DFT results

We ran DFT (PBE) on GeSi₃ (Pmm2) (at 4 GPa) (remark: doubtful) and found that its average electron effective mass is 0.32 m₀.
We ran PET-OMAD-S (machine-learned potential) on Cd₃Zn₂S₃Se₂ (Cm) (+2.25% shear strain between [001] and [010]) and found that its strain energy per atom is 0.667 meV per atom and its tangential stress is 0.401 GPa.
When Al₄P₃As (Cm) is calculated with HSE06@PBE, the calculated minimum direct energy gap is 2.428 eV.
We ran PBE+U on Rb₂FeNiF₆ (R3m) and found that its formation energy is -2.71 eV atom⁻¹.
When a 2D form of InGaS₃ is calculated with DFT (PBE), the mean distance to the closest neighbouring atom is 2.381 Å, the thickness between the outermost atoms is 6.128 Å, the unit cell dimension a is 3.802 Å and the mean first-shell distance at the S site is 2.433 Å.
We ran HSE06@PBE on KAuSeO₆ (P312) (at 8 GPa) and found that its calculated band gap is 3.12 eV.
When W₄Se₅Te₃ (Cm) (+1.6% biaxial strain in the (100) plane) is calculated with PBE+D3(BJ), the distance from tungsten to the furthest atom in its first coordination sphere is 2.734 Å and the (100) out-of-plane strain is -0.662 %.
When Na₄Mn₂O₅ (Fddd) is calculated with PBE+U, the highest spin magnetic moment among all atomic sites is 3.760 μB.
When β-chromium(III) phosphate is calculated with r2SCAN meta-GGA (remark: not the ground state), the unit cell dimension a is 5.169 Å, the lattice constant b is 7.776 Å, the c is 6.146 Å, the ρ is 3.951 g/cm³ and the mean distance to the closest neighbouring atom is 1.599 Å. In the lab, CrPO4 (Cmcm) shows a = 5.165, b = 7.75, c = 6.131 Å (on the paper's own axes).
We ran r2SCAN meta-GGA on Mg₄SSe₂Te (P3m1) and found that its average electron effective mass is 0.24 m₀.
When SnTi₃O₈ (P3m1) is calculated with PET-MAD-S 1.6 (machine-learned potential), the cell volume per atom is 25.3 Å3/atom.
We ran PET-OMat-S (machine-learned potential) on Zr₆BSnSi (P6̄2m) and found that its formation energy is -0.53 eV atom⁻¹.
When YScInN₃ (C2/m) (C2/m order with 71% unlike pairs) is calculated with PET-OMAD-S (machine-learned potential), the formation energy is -1.21 eV atom⁻¹.
We ran DFT (PBE) on HfMnCuP (I4₁/amd) and found that its formation energy is -0.58 eV atom⁻¹.
When KBe₂BO₃F₂ (R32) (at 15 GPa) is calculated with r2SCAN meta-GGA, the reciprocal of the direction-averaged inverse hole effective mass is 2.535 m₀.
We ran SevenNet-0 (machine-learned potential) on Hg₂AsBr (R3m) and found that its cell volume per atom is 33.5 Å3/atom.
When SnSi5 (P3m1) (-1.2% biaxial strain in the (0001) plane) is calculated with DFT (PBEsol), the strain energy per atom is 3.365 meV per atom and the mean biaxial stress (tension positive) is -2.112 GPa.
We ran r2SCAN meta-GGA on wolframite nickel(II) tungstate and found that its highest spin magnetic moment among all atomic sites is 1.648 μB. Measurements on it find an ordered moment of 2.25 μB (for Ni, by neutron diffraction, on a single crystal).
When Mg3SiO5 (R3m) is calculated with HSE06@PBE, the calculated minimum direct energy gap is 4.131 eV.
When germania (I4₁/amd) is calculated with LAK (remark: doubtful: it includes the strain energy of another functional's geometry), the formation energy is -1.79 eV atom⁻¹. Measurements on GeO2 (phase not stated) find a formation enthalpy of -538 kJ/mol, or -1.86 eV/atom (298 K).
When Sc₂Ge₂Te₅ (P3̄m1) (at 6 GPa) is calculated with rev-vdW-DF2, the unit cell dimension a is 4.016 Å, the c is 16.38 Å, the ρ is 6.337 g/cm³, the mean distance to the closest neighbouring atom is 2.839 Å, the smallest first-neighbour distance of scandium is 2.788 Å and the distance from scandium to the furthest atom in its first coordination sphere is 2.962 Å.
When CdMnS₂ (I4̄2d) is calculated with SevenNet-0 (machine-learned potential), the formation energy is -0.61 eV atom⁻¹.
We ran PBE0 on TiGe₂O₆ (C2) (+2.25% biaxial strain in the (001) plane) and found that its calculated minimum direct energy gap is 6.800 eV.
When CaNiO₂ (R3̄m) is calculated with rigid-ion Morse (force field) (remark: doubtful: it relaxed to a cell whose proportions differ from the given one's by over 8%; without LO-TO splitting), the ω_max(Γ) is 637 cm-1.
When PbRu₂SnO₆ (P4/mmm) (at 4 GPa) is calculated with DFT-LDA, the unit cell dimension a is 3.868 Å, the c is 7.687 Å, the ρ is 9.008 g/cm³, the mean distance to the closest neighbouring atom is 2.084 Å, the smallest first-neighbour distance of lead is 2.735 Å and the distance from lead to the furthest atom in its first coordination sphere is 2.774 Å.
We ran DFT (PBEsol) on HfTa₂NbC₄ (Cmmm) (-3% uniaxial strain along [100]) and found that its mean density of states in a window of roughly ±0.2 eV centred on E_F is 0.319 states/eV per atom.
We ran r2SCAN meta-GGA on Cu₂NiSn (Amm2) (remark: doubtful: it includes the strain energy of another functional's geometry) and found that its formation energy is -0.03 eV atom⁻¹. In experiments on Cu2NiSn (alloy, Fm-3m), the formation enthalpy is -56.39 kJ/mol (298 K, tin solution drop calorimetry).
We ran DFT (PBE) on Ta2Nb2CuAgAl10 (I4/mmm) (+1% biaxial strain in the (001) plane) and found that its (001) out-of-plane strain is -0.721 %.
When a 2D form of tungsten diselenide is calculated with MACE-MPA-0 (machine-learned potential) (remark: without LO-TO splitting), the ω_max(Γ) is 296 cm-1.
When MgZnSe₂ (R3m) (at 4.5 GPa) is calculated with PBEsol+U, the cell volume per atom is 22.2 Å3/atom.
We ran HSE06@PBE on KAuS5 (Ibam) and found that its calculated minimum direct energy gap is 2.703 eV.
We ran PET-OMAD-S (machine-learned potential) on HfSiGe₂ (P4̄m2) and found that its lowest zone-center optical phonon frequency (negative if imaginary) is 46.07 cm-1.